Computed values

Ce<sub>2</sub>N<sub>2</sub>S (space group P-3m1), at the lattice parameters of Ce<sub>2</sub>N<sub>2</sub>Se by DFT-HSE06 -> computed band gap 2.00 eV
TaNbV<sub>3</sub> (space group Cm) by DFT-PBEsol -> computed band gap 0.00 eV
BaMnSO (space group P2<sub>1</sub>/m) by DFT-HSE06 -> computed band gap 3.15 eV
ordered LaZn<sub>0.5</sub>Hg<sub>0.5</sub>HfAs<sub>3</sub> (space group Pm) by DFT-PBEsol -> computed band gap 0.00 eV
strontium zinc oxide (space group R-3m), (10-10) biaxial strain, ε = +2% by DFT-HSE06 -> computed band gap 3.77 eV; vs measured: SrZnO2 (Pnma): band gap 3.95 eV (nanostructure, optical absorption edge)
montroydite (HgO) (space group Pnma) by HSE12 -> computed band gap 2.99 eV; vs measured: band gap 2.19 eV (photoconductivity)
Y3SbTe2 (space group Immm) by DFT-HSE06 -> computed band gap 0.00 eV
Rb2InLaI6 (space group R3), at 1 GPa by mBEEF -> computed band gap 2.50 eV
GaAl<sub>2</sub>BN<sub>4</sub> (space group I-42m), at a pressure of 9 GPa by LC-ωPBE -> computed band gap 9.54 eV
B<sub>7</sub>P<sub>2</sub>As<sub>3</sub>Sb<sub>2</sub> (space group R3m) by HSEsol -> computed band gap 0.91 eV
Ca<sub>2</sub>PtNi<sub>3</sub> (space group R-3m) by DFT-HSE06 -> computed band gap 0.00 eV
HfZrTa2Ge2 (space group I4mm) by HSE12s -> computed band gap 0.00 eV